First-principles data

CuKrI (P4/nmm) by r2SCAN => electronic permittivity by r2SCAN 3.37
BiI3 (Cmcm) by r2SCAN => electronic permittivity by r2SCAN 7.32 [experiment: BiI3 (R-3): electronic permittivity 6.4 (along c)]
Cs$_{2}$SnO$_{2}$ (P2$_{1}$/m) by r2SCAN => electronic permittivity by r2SCAN 3.86
CsGaS$_{2}$-mC16 by r2SCAN => electronic permittivity by r2SCAN 3.67
sodium bismuth fluoride (P4/mmm) by r2SCAN => electronic permittivity by r2SCAN 2.67
YAgSe$_{2}$ (Pnma) by r2SCAN => electronic permittivity by r2SCAN 7.20
TlCaCl3 (Pnma) by r2SCAN => electronic permittivity by r2SCAN 3.27
TlPb$_{2}$F$_{7}$ (C2/m) by r2SCAN => electronic permittivity by r2SCAN 3.19
cesium tantalate (Pbcm) by r2SCAN => electronic permittivity by r2SCAN 2.94
KI (Pm-3m) by r2SCAN => electronic permittivity by r2SCAN 3.13 [experiment: KI (cubic, Fm-3m): electronic permittivity 2.7]
Bi$_{2}$AcO$_{4}$I (P4/mmm) by r2SCAN => electronic permittivity by r2SCAN 6.07
LiScTiO4 (P4122) by r2SCAN => electronic permittivity by r2SCAN 4.18
CsScCl2F2 (P4/mmm) by r2SCAN => electronic permittivity by r2SCAN 2.68
lithium disilicate (Pbcn) by r2SCAN => electronic permittivity by r2SCAN 2.45
CsYHgSe$_{3}$ (Cmcm) by r2SCAN => electronic permittivity by r2SCAN 5.62
LaYAl$_{2}$O$_{6}$ (P2$_{1}$/m) by r2SCAN => electronic permittivity by r2SCAN 4.12